Simulation summary

compound  space group  system  method  result  lab value
CsLiZn3O4  Cm  -  r2SCAN  theoretical density 5.61 g cm⁻³; decomposition energy ΔE_d (compound minus competing phases) 29 meV atom⁻¹; cohesive energy per atom 3.63 eV atom⁻¹  -
La4GaTe3  No. 13  -  r2SCAN+rVV10  E_form -1.57 eV atom⁻¹  -
rock-salt TaC  -  -  r2SCAN  net magnetic moment μ 0.00 Bohr magnetons per atom  -
G-phase Zr6Co16Si7  -  -  r2SCAN  net magnetic moment μ 0.00 Bohr magnetons per atom  -
Cd2Ge2As3N  No. 5  (101) facet  r2SCAN  surface energy γ 0.61 J/m²  -
Sc2SbO  No. 59  -  the RPA on formation and cohesion (on r2SCAN's orbitals)  E_coh (RPA) 5.38 eV atom⁻¹; random-phase-approximation (RPA) formation energy -2.11 eV atom⁻¹  -
tsumoite (BiTe)  -  -  r2SCAN+rVV10  calculated band gap E_g 0.00 eV  -
LaBi2O4Cl  No. 14  start: HSE06  derived from G₀W₀@HSE06  G0W0 correction to the HSE06 band gap 0.60 eV  -
GaAl(PO4)2  No. 5  -  r2SCAN  bulk modulus B_0 15 GPa  Al0.5Ga0.5PO4 (alloy, C2221): bulk modulus 19 GPa (synchrotron X-ray diffraction in a diamond anvil cell)
CaNi4O8  R-3m  -  r2SCAN  shear modulus G 58 GPa; Young modulus 147 GPa  -
SnI2Br2  No. 15  -  r2SCAN+rVV10  shear modulus G 5 GPa; Young modulus 12 GPa  -
HfMoN2  No. 123  (110) facet  r2SCAN  surface energy γ 1.40 J/m²  -